* In(OH)3 (R-3): revPBE calculated bandgap 2.77 eV [measured: In(OH)3 (Im-3): band gap = 5.15 eV]
* beta-PbF2: r2SCAN+rVV10 zone-center transverse-optic mode frequency ω_TO 115 cm-1 [measured: zone-centre TO phonon = 102 cm⁻¹ (fluorite, infrared-active F1u mode)]
* gamma-CuI: vdW-DF-cx unit-cell parameter a 5.982 Å [measured: a = 6.043 Å (sphalerite, 298 K)]
* K3SmGa3B12S12I (P6322): PBE+D3 volume 20.5 A^3/atom [measured: volume = 21.05 Å³/atom (293 K, diffraction)]